Computed values

Task: estimate the HISS result for SnHfS2Se2 (C2).
Answer: calculated energy gap 1.35 eV

Task: estimate the LDA (VWN) result for Ti3SnO8 (P-43m).
Answer: calculated energy gap 2.24 eV

Task: estimate the HSE06+D3(BJ) result for NiCuC4N4 (Cmcm).
Answer: calculated energy gap 3.70 eV
Experiment gives NiCuC4N4 (Cmcm) a band gap of 2.7 eV (powder, diffuse reflectance edge).

Q: What does HSE give for LaInSe3 (P21/m)?
A: The calculated energy gap is 1.47 eV.

Q: What does HSE give for AlCoRhNi (Pmmm)?
A: The calculated energy gap is 0.00 eV.

Q: What does HSE give for Ca3S2BrCl (Cm)?
A: The calculated energy gap is 4.27 eV.

Task: estimate the PBEsol+DMFT result for Rh2CuAl3 (Cmmm).
Answer: calculated energy gap 0.00 eV

Task: estimate the HSE result for LiSbTe2 (P4mm) (remark: doubtful: the gap is so narrow that the bands may be crossed or inverted).
Answer: calculated energy gap 0.14 eV

Task: estimate the SCAN+rVV10 result for TaPtSi (P63mc).
Answer: calculated energy gap 0.00 eV

Q: What does r2SCAN+SOC give for V3AgCu (I4mm)?
A: The calculated energy gap is 0.00 eV.

Q: What does HSE give for CdSnS2 (C2/m) (+2.4% biaxial strain in the (001) plane, other dimensions held)?
A: The calculated energy gap is 0.42 eV.

Task: estimate the DD-PBE0 result for SnPbGe4S2Te4 (Cm) (+1.5% biaxial strain in the (001) plane).
Answer: calculated energy gap 0.58 eV

Q: What does r2SCAN50 give for GaAlAsSb (Pmm2) (at 3 GPa)?
A: The calculated energy gap is 3.01 eV.

Task: estimate the r2SCAN+rVV10 result for Sn5GeAs6 (Cm).
Answer: calculated energy gap 0.32 eV

Task: estimate the HSE result for HfPt2Au (I4/mmm) (+1% biaxial strain in the (001) plane, other dimensions held).
Answer: calculated energy gap 0.00 eV

Q: What does HSE give for Ba4Hg (I4/m)?
A: The calculated energy gap is 0.00 eV.

Q: What does HSE give for CuCNSe (R3m) (on the lattice of CuCNS)?
A: The calculated energy gap is 2.81 eV.

Task: estimate the HSE result for Ca2OBrI (C2/m).
Answer: calculated energy gap 5.07 eV

Task: estimate the HSE result for WCoPt (Imm2) (+2% uniaxial strain along [010], other dimensions held).
Answer: calculated energy gap 0.00 eV

Task: estimate the r2SCAN+rVV10+SOC result for Cu2CdSiSeTe3 (Cm).
Answer: calculated energy gap 0.55 eV

Q: What does HSE give for Sr2ScAlO6 (Fm-3m) (on the lattice of Sr2TiAlO6)?
A: The calculated energy gap is 0.00 eV.

Task: estimate the HISS result for Na2TaNbO6 (Imm2).
Answer: calculated energy gap 4.35 eV

Task: estimate the B3LYP result for Cu2SOH2 (Pmn21).
Answer: calculated energy gap 2.91 eV

Q: What does HSE give for MgCuF4 (P21/c) (remark: doubtful: two programs disagree under PBEsol)?
A: The calculated energy gap is 4.71 eV.